{"formula": "NaAgAl2(CO3)2(OH)4", "sg": "C2/m", "xc": "r2SCAN", "K_0 [GPa]": 64}
{"formula": "MgPdTe2", "sg": "P4/mmm", "xc": "r2SCAN+rVV10", "K_0 [GPa]": 74}
{"formula": "Cu2O", "sg": "Pbcm", "xc": "r2SCAN+U+rVV10", "K_0 [GPa]": 65, "lab value": "Cu2O (cubic cuprite-type, Pn-3m): bulk modulus = 114.4 GPa"}
{"formula": "Mg3N8ReTi4", "sg": "R-3m", "xc": "r2SCAN", "K_0 [GPa]": 244}
{"formula": "Fe5Lu3O12", "sg": "Ia-3d", "xc": "r2SCAN+U", "K_0 [GPa]": 171}
{"formula": "AgMgZnAlTe4", "sg": "I-4", "xc": "r2SCAN+rVV10", "K_0 [GPa]": 47}
{"formula": "Cd9Hg9S16Te4Zn2", "sg": "P-4", "xc": "r2SCAN+rVV10", "K_0 [GPa]": 58}
{"formula": "Cu6O8Pt", "sg": "Pmmm", "xc": "r2SCAN", "K_0 [GPa]": 118}